First-principles data

We ran HSE06 on the lanthanum nickel carbide LaNiC$_2$ in Amm2 and found that its Debye temperature is 498 K. When it is measured, the Debye temperature is 445 K (orthorhombic Amm2, calorimetric, low-temperature specific heat).
We ran HSE06+D3 on rhombohedral Sb$_2$Te$_3$ in R$\bar{3}$m and found that its Debye temperature is 220 K. Measurements on it find a Debye temperature of 157 K.
We ran r2SCAN0 on cubic Y2O3 in Ia-3 and found that its Debye temperature is 504 K. Experiment gives Y2O3 (Ia-3) a Debye temperature of 465 K (cubic, single crystal).
When PtTe in R-3m is calculated with r2SCANh, the Debye temperature is 176 K.